DFT results

Within rVV10, ScAl3N4 in P-43m is found to have an electron band mass of 0.74 m_e. double perovskite Cs$_{2}$NaYBr$_{6}$ was studied in HSE03, where its theoretical minimum vertical band gap equals 5.255 eV. WAl$_{5}$ in #182 (+0.8% uniaxial strain along [0001]) was studied in PET-MAD-S 1.6 (machine-learned potential), where its V/N equals 15 Å³ per atom. Within PBEsol, Ni$_{2}$CuSn in #216 is found to have an enthalpy of formation of 0.0 eV atom⁻¹. Within PBEsol, CeOSe in #216 (remark: without LO-TO splitting) is found to have a highest Γ-point phonon frequency of 229 cm-1. Within SCAN, α-B is found to have a theoretical minimum vertical band gap of 2.029 eV. Experiment gives B (amorphous) a smallest direct gap of 2.08 eV (298 K, onset of direct absorption, tentative assignment, 0.37 um film, optical absorption). Within PBE+D2, ZnSiN$_{2}$ in #156 (at 9 GPa) is found to have a V/N of 10 Å³ per atom. Si$_{2}$GeO$_{6}$ in #5 (+3% biaxial strain in the (001) plane) was studied in PBE, where its length of lattice vector a equals 9.067 angstrom, its unit-cell edge length b equals 5.148 angstrom, its c-axis length equals 5.508 angstrom, its volumetric mass density equals 2.904 g cm⁻³, its mean nearest-neighbour (NN) spacing equals 1.647 angstrom and its smallest first-neighbour distance of silicon equals 1.629 angstrom. Within PBE, ZrNbMo$_{2}$ in #10 (remark: doubtful) is found to have a Fermi velocity averaged over the Fermi surface of 4.270 10⁵ m/s. Within PBEsol, HfZr3Si4O4 in I4mm is found to have an average DOS within approximately ±0.4 eV of the Fermi level of 0.134 states/eV per atom. Within SevenNet-0 (machine-learned potential), ordered Ga$_{0.75}$Al$_{0.25}$P in #160 (+2.4% biaxial strain in the (0001) plane) is found to have a strain energy per atom of 9.578 meV atom⁻¹ and a direction-averaged in-plane stress σ$_{ip}$ (positive for tension) of 3.068 GPa. Within WC, FeCu in #166 is found to have an average DOS within approximately ±0.2 eV of the Fermi level of 0.831 states/eV per atom, a Fermi velocity averaged over the Fermi surface of 3.877 10⁵ m/s, a spin polarisation of the electronic states near the Fermi level of -48.14 % and a highest spin moment of any atom of 2.435 Bohr magnetons. As measured, Fe0.5Cu0.5 (alloy, Fm-3m) has an ordered moment of 2.35 μB (for Fe, low-temperature saturation magnetization). Within HSEsol, a sheet of CrOBr (+3% biaxial strain in its plane) (remark: doubtful: the step to a band edge, which was taken from another method's bands, may not hold here) is found to have a theoretical energy band gap of 2.8 eV. Zr3HfS8 in P-4m2 was studied in HSE06@PBE, where its theoretical minimum vertical band gap equals 1.884 eV. ScTlSe2 in R-3m (-3.6% uniaxial strain along [0001]) was studied in PBE (remark: without LO-TO splitting), where its highest Γ-point phonon frequency equals 251 cm-1. Within PBEsol, ordered Ta$_{0.5}$Nb$_{0.5}$C in #187 is found to have an average DOS within approximately ±0.2 eV of the Fermi level of 0.452 states/eV per atom and a Fermi velocity averaged over the Fermi surface of 5.913 10⁵ m/s. R8 Ge (+1% biaxial strain in the (0001) plane) was studied in PBE, where its V/N equals 22 Å³ per atom. When unstrained Ge (Fd-3m) is measured, the volume is 22.64 Å³/atom (298 K, diffraction). Within r²SCAN, PdPt$_{2}$Co$_{3}$O$_{6}$ in #12 (at 16 GPa) is found to have a length of lattice vector a of 4.783 angstrom, a unit-cell edge length b of 8.285 angstrom, a c-axis length of 6.087 angstrom, a volumetric mass density of 10.97 g cm⁻³, a mean nearest-neighbour (NN) spacing of 1.891 angstrom and a smallest first-neighbour distance of cobalt of 1.864 angstrom. Within PBEsol, Ba4ZrTiSn2O12 in I4/mmm (+2% biaxial strain in the (100) plane) is found to have a strain energy per atom of 10.46 meV atom⁻¹ and a direction-averaged in-plane stress σ$_{ip}$ (positive for tension) of 6.054 GPa. Within PET-OMat-S (machine-learned potential), AuCu$_{5}$Sn$_{6}$ in #12 (+3% biaxial strain in the (010) plane) is found to have a strain energy per atom of 9.622 meV atom⁻¹ and a direction-averaged in-plane stress σ$_{ip}$ (positive for tension) of 2.049 GPa. Cd3SSeTe in No. 156 was studied in LDA, where its V/N equals 28 Å³ per atom. TaVGe$_{2}$Si$_{2}$ in #8 was studied in PET-OMAD-S (machine-learned potential), where its enthalpy of formation equals -0.3 eV atom⁻¹. Within rev-vdW-DF2, a free-standing 2D crystal of GeS is found to have an average in-plane Young's modulus of the sheet of 26.34 N/m. PbAl$_{2}$HfO$_{6}$ in #123 was studied in MACE-MPA-0 (machine-learned potential), where its Voigt–Reuss–Hill shear modulus equals 102.3 GPa, its Hill Young's modulus E$_{H}$ equals 255.6 GPa, its C$_{11}$ equals 286.6 GPa, its C$_{12}$ equals 143.2 GPa, its C$_{13}$ equals 105.7 GPa and its C$_{33}$ equals 254.3 GPa.